Formula; Symmetry; System; Functional; Remark; Result; lab value
Nb8Tl; #69; at the lattice parameters of Nb8Al; mBEEF; -; calculated band gap 0.0 eV; -
tin disulfide; #122; -; DFT (r2SCAN); -; calculated smallest direct gap 2.369 eV; SnS2 (CdI2 type (C6), P-3m1): smallest direct gap 2.88 eV (direct transition, optical absorption)
In2SnS; I-42d; -0.75% biaxial strain in the (001) plane; DFT (r2SCAN); -; "lattice constant a 6.188 Å; lattice constant c 12.89 Å; density 5.118 g/cm³; mean distance to the nearest neighbour 2.689 Å; shortest distance from S to its first shell of neighbours 2.660 Å; longest distance from S to its first shell of neighbours 2.660 Å"; -
Zr2S3Te; P3m1; -; rev-vdW-DF2; -; volume 24 Å³/atom; -
vulcanite copper monotelluride; -; (001) plane strained biaxially by +1.5%; rVV10; -; lowest optical phonon at the zone centre (negative if imaginary) 66.80 cm⁻¹; -
InAl3P3Sb; #38; -; DFT (r2SCAN); -; "density 3.582 g/cm³; mean distance to the nearest neighbour 2.455 Å; lattice constant a 4.047 Å; lattice constant b 8.185 Å; lattice constant c 11.49 Å; mean distance from the In site to its 4 nearest neighbours 2.598 Å"; -
CuSc2O; #160; -; DFT (r2SCAN); -; lowest optical phonon at the zone centre (negative if imaginary) 145.8 cm⁻¹; -
LaScAs; #129; -; DFT-PBEsol; -; formation energy -1.0 eV/atom; -
AlBP2; #115; (001) plane strained biaxially by -1%; MS2; -; volume 16 Å³/atom; -
TiTaZrAl5; #123; -; DFT (r2SCAN); -; volume 17 Å³/atom; -
Hf4NiCu; #123; -; DFT-PBEsol; -; "elastic constant C33 182.0 GPa; elastic constant C44 70.64 GPa; Poisson's ratio (Hill average) 0.307; longitudinal speed of sound in a polycrystal 4.082 km/s; transverse speed of sound in a polycrystal 2.155 km/s; elastic Debye temperature 275.2 K"; -
CsRb2InBr3Cl; #6; -; DFT (LDA); -; electron effective mass 0.57 m_e; -
Ba2LaRuO6; #2; -; DFT-PBEsol; not the ground state; lowest optical phonon at the zone centre (negative if imaginary) 53.09 cm⁻¹; -
Ag2ZnSiO4; #82; -; AM05; -; calculated band gap 0.4 eV; -
YPd3P; #107; -; DFT (r2SCAN); -; "density of states within about 0.2 eV of the Fermi level 0.572 states/eV per atom; shear modulus (Hill average) 44.55 GPa; Young's modulus (Hill average) 121.1 GPa; elastic constant C11 175.7 GPa; elastic constant C12 125.8 GPa; elastic constant C13 119.3 GPa"; -
Sr2AlNbO6; Fm-3m; -; HLE17; -; "onset of strong absorption (10 per μm) 3.988 eV; reflectance at 589 nm 14.00 %; refractive index at 589 nm 2.196; extinction coefficient at 589 nm 0.000; refractive index at 193 nm 1.454; extinction coefficient at 193 nm 0.267"; -
Ca4H3F5; #215; -; DFT (r2SCAN); -; formation energy -2.9 eV/atom; -
WNi2Ag; #123; -; r2SCAN+rVV10; -; "density of states within about 0.2 eV of the Fermi level 0.548 states/eV per atom; mean Fermi velocity 4.593 10⁵ m/s; Drude plasma energy (mean over directions) 5.651 eV; Drude plasma energy (in the basal plane) 5.839 eV; Drude plasma energy (along c) 5.254 eV; resistivity times mean free path, ρλ (mean over directions) 8.877 10⁻¹⁶ Ω m²"; -
NbPd2; #71; -; DFT-PBEsol; -; "density 11.10 g/cm³; mean distance to the nearest neighbour 2.777 Å; lattice constant a 2.803 Å; lattice constant b 3.912 Å; lattice constant c 8.347 Å; mean distance from the Pd site to its 12 nearest neighbours 2.784 Å"; -
MgSnSiO5; #9; -; DFT (r2SCAN); -; "density 4.395 g/cm³; mean distance to the nearest neighbour 1.759 Å; lattice constant a 6.958 Å; lattice constant b 8.304 Å; lattice constant c 7.224 Å; β of the conventional cell 114.6 °"; -
Au2HPS4; #1; -; DFT-PBEsol; doubtful; lattice constant a 5.878 Å; -
TaAgGa2; #123; -; hybrid DFT (HSE06); doubtful; mean Fermi velocity 7.373 10⁵ m/s; -
rutile-type silica; -; -; hybrid DFT (HSE06); -; calculated band gap 7.5 eV; optical gap 8.75 eV (single crystal, 290 K, optical absorption threshold)
Te4Sb3AsCl4; Cm; -2% biaxial strain in the (001) plane; DD-RSH-CAM; -; calculated band gap 1.1 eV; -